Calculated properties

formula, space group, system, functional, remark, result, experiment
delafossite copper gallium oxide, -, -, r²SCAN0, -, calculated width of the largest electronic gap close to EF 3.657 eV; calculated ε(lowest unoccupied) − ε(highest occupied) 3.657 eV, "band gap = 2.55 eV (powder, optical absorption)"
(110)-oriented CoAgAl₂ surface, Fm3̄m, thickness t = 6.4 Å, WC, -, workfunction 4.53 eV, -
TiAu₃Zn₃, R3̄, -, HSE06, -, density of states within about 0.4 eV of the Fermi energy 0.240 states/eV per atom; spin polarisation of the electronic states near the Fermi level 2.93 %; maximum local spin moment 0.972 Bohr magnetons, -
CaPd₄In₂, P4₂/mnm, -, r²SCAN+rVV10, -, cell volume per atom 19.1 A^3/atom, -
Sr₃HfNb₂O₉, P4/mmm, -, r²SCAN-L, -, density of states within about 0.4 eV of the Fermi energy 0.182 states/eV per atom, -
Ta8Nb5, P-1, "neutral Ta-on-Nb antisite (site 3 of 3), 26-atom cell", r2SCAN, -, average outward breathing displacement of the defect's nearest neighbours 0.011 Å; maximum atomic displacement in the host lattice 0.024 Å, -
(112̄0)-oriented Ti₄N₃ surface, R3̄m, thickness t = 4.5 Å, PBEsol, -, calculated band gap Eg 0.00 eV, -
ordered PbS₀.₄Te₀.₆, R3̄m, "Al incorporated on the Pb sublattice (site 1 of 3), 1 out of 20", LDA, -, calculated width of the largest electronic gap close to EF 0.425 eV; calculated ε(lowest unoccupied) − ε(highest occupied) 0.000 eV, -
trigonal silver fulminate (AgNCO), -, "Gd incorporated on the Ag sublattice, 8.33% Gd substitution", PBEsol, -, mean dopant–neighbour distance over the 2 closest atoms 2.327 Å; volume change per atom 2.613 %, -
KRb2Tl3I6, C2/m, -, r2SCAN, -, cell volume per atom 46.4 A^3/atom, -
Ca₂HgI₄, R3̄m, "two-dimensional structure, layer count 2", r²SCAN+rVV10, -, me* 0.57 m0, -
IrNiSe₄, C2/m, -, vdW-DF-cx, -, density of states within about 0.4 eV of the Fermi energy 0.478 states/eV per atom, -
Sc₆P₂Te₃S, P1̄, "Se incorporated on the P sublattice, 1 out of 6", r2SCAN, -, a-axis length 3.903 Å; unit-cell parameter b 8.007 Å; length of lattice vector c 8.909 Å; mean dopant–neighbour distance over the 6 closest atoms 2.740 Å; volume change per atom 0.513 %, -
Hf₂TiCN₂, P3̄m1, -, LAK, -, density of states within about 0.4 eV of the Fermi energy 0.322 states/eV per atom, -
Ra2ZnBi2, Ibam, -, PBEsol, -, G_Hill 14.80 GPa; aggregate Young's modulus Y (VRH) 38.09 GPa; Voigt-Reuss-Hill Poisson ratio ν_VRH 0.287; polycrystalline longitudinal sound velocity 2.492 km s⁻¹; transverse elastic wave velocity in the polycrystal 1.363 km s⁻¹, -
ordered Sn₀.₃₇₅Ge₀.₆₂₅Se, Cm, -, TASK, -, me* 0.25 m0, -
Ag2Te2S, C2/m, "(010) surface, 8.5 Å film", LDA, -, density of states within about 0.2 eV of the Fermi energy 0.360 states/eV per atom, -
Mo2Mn3Fe, R-3m, -, PBEsol, -, cell volume per atom 11.9 A^3/atom, -
Ti₂RhC, R3̄m, -, PBEsol, without LO-TO splitting, highest phonon wavenumber at q = 0 (without LO–TO splitting) 635 cm⁻¹, -
bulk Janus 2H-MoSSe, -, "two-dimensional structure, 1L", LDA, doubtful, hole effective mass (harmonic mean over directions) 5.549 m0, -
Ag5ZnIn, P4/mmm, "neutral Zn vacancy, 28-atom cell", PBEsol, -, density of states within about 0.4 eV of the Fermi energy 0.334 states/eV per atom, -
BaVAsO6, P312, "(11-20) surface, 5.0 Å film", SevenNet-0 (machine-learned potential), -, surface energy γ 0.21 J m⁻², -
Cs2SiH2F4, C2/m, -, PBEsol, -, Debye temperature (elastic) 185.9 K, -
Ti₅Nb₃C₂N₆, Pm, "neutral missing Nb atom (next to 1 C and 5 N), 32-atom supercell, elemental reference states", r²SCAN+SOC, doubtful: it includes the strain energy of another functional's geometry, E_f 2.22 eV, -